First-principles data

AlSbAs₂ (Pnma)
functional: HSE06
computed bandgap energy: 0.9 eV

bismuth scandate (Pna2₁)
functional: HSE06
computed bandgap energy: 4.2 eV

platinum digermanide (Fm3̄m)
functional: r2SCAN
V/N: 18 Å3/atom
measured: PtGe2 (Pnnm): volume = 17.39 Å³/atom (diffraction)

ordered Ta₀.₇₅Nb₀.₂₅C (Pm3̄m), spin-orbit: if heavy
functional: Ziman's formula (on r²SCAN's electron-phonon coupling, with PBEsol's spin-orbit correction)
temperature coefficient of the phonon-limited resistivity at 300 K (r2SCAN, with any spin-orbit correction): 0.391 % per K

Ac₂Rh₃PdGe₄ (P4̄m2), (113) surface plane
functional: r2SCAN
specific surface energy: 1.1 J/m2

CaWN₂ (P6₃/mmc), temperature: 300
functional: Boltzmann equation in r²SCAN
average lattice thermal conductivity at 300 K from the Boltzmann transport equation with r2SCAN: 65.71 W m-1 K-1
lattice contribution to the thermal conductivity along the least conducting axis at 300 K, calculated by solving the BTE with the r²SCAN functional: 24.54 W m-1 K-1
lattice thermal conductivity anisotropy ratio κ_max/κ_min at 300 K (BTE, r2SCAN): 3.52
average frequency-normalised phonon linewidth at 300 K (Boltzmann transport, r2SCAN): 0.30 %
fraction of the phonon thermal conductivity carried by interband tunneling at 300 K (r2SCAN BTE): 0.08 %

Si₇Se₁₂S₂ (I4̄2d)
functional: Meep, on r²SCAN with the gap of HSE06
polarization extinction ratio (PER) of the wire grid at 193 nm: 38.3 dB
wire-grid polarizer transmittance at 193 nm: 21 %

LiZnPSe₄ (I4̄)
functional: r²SCAN+rVV10
K_0: 29 GPa